Computed values

| Crystal | Symmetry | System | measured | Method | Remark | Volume [Å^3/atom] |
|---|---|---|---|---|---|---|
| trigonal STeZn2 | P3m1, #156 | - | - | DFT-HSE06 | - | 24.3 |
| hexagonal IrLaZn | P-6m2, #187 | - | - | DFT (LDA) | - | 20.7 |
| orthorhombic AlAu2 | Cmc21, #36 | - | - | rVV10 | - | 18.1 |
| tetragonal GaRbTe2 | I4/mcm, #140 | - | - | PET-OMAD-S (machine-learned potential) | - | 32.8 |
| tetragonal C2CrMoTaV | P4mm, #99 | -1% [110] uniaxial strain | - | DFT-HSE06 | - | 11.2 |
| cubic AsAuSr2 | Fm-3m, #225 | - | - | DFT-r2SCAN | - | 27.6 |
| B20 iron monosilicide | - | biaxially strained by +1% in the (001) plane | - | DFT-PBEsol | - | 10.8 |
| zinc-blende ZnS | F-43m, #216 | biaxially strained by +0.5% in the (111) plane | unstrained ZnS (F-43m): volume = 19.84 Å³/atom (diffraction) | PET-OMat-S (machine-learned potential) | - | 20.3 |
| orthorhombic PbSeSnTe | Pmm2, #25 | - | - | DFT-PBEsol | - | 29.8 |
| rhombohedral AlInN2 | R-3m, #166 | biaxially strained by -0.8% in the (11-20) plane | - | DFT-PBEsol | - | 10.3 |
| trigonal Hf2SSe2Te | P3m1, #156 | +0.75% [11-20] uniaxial strain | - | BEEF-vdW | - | 28.1 |
| orthorhombic FGeLaN2 | Cmcm, #63 | -0.8% [100] uniaxial strain | - | DFT-HSE06 | - | 15.7 |
| orthorhombic Fe2IrPb4RuSr2 | C222, #21 | - | - | HSEsol | doubtful | 23.3 |
| tetragonal Al3Co2Pd | P4/mmm, #123 | - | - | DFT-HSE06 | - | 12.2 |
| tetragonal Pt2RuSc3 | P4/mmm, #123 | - | - | DFT-r2SCAN | - | 17.1 |
| orthorhombic AuRhVW | Pmmm, #47 | - | - | MACE-MPA-0 (machine-learned potential) | - | 15.2 |
| trigonal Al2Ir3Mn | P-3m1, #164 | - | - | DFT-HSE06 | - | 13.6 |
| tetragonal ClFH4Mg2Rb2 | I4/mmm, #139 | - | - | DFT (LDA) | - | 15.0 |
| monoclinic GaLi2Mg2O6Tl | C2, #5 | - | - | DFT-r2SCAN | - | 9.9 |
| monoclinic Al4NbTa3 | Pm, #6 | - | - | MACE-MPA-0 (machine-learned potential) | - | 16.4 |
| trigonal AgIn2Sn2 | P-3m1, #164 | - | - | optB88-vdW | - | 29.0 |
| orthorhombic Cu2GeHgSe2Te2 | Fmm2, #42 | biaxially strained by +1.6% in the (010) plane | - | DFT-PBEsol | - | 25.8 |
| tetragonal P2Ru2Sr | I4/mmm, #139 | - | - | PET-OMAD-S (machine-learned potential) | - | 17.7 |
| trigonal tellurium (Te) | P3221, #154 | - | - | PET-OMat-S+D3(BJ) (machine-learned potential) | - | 33.5 |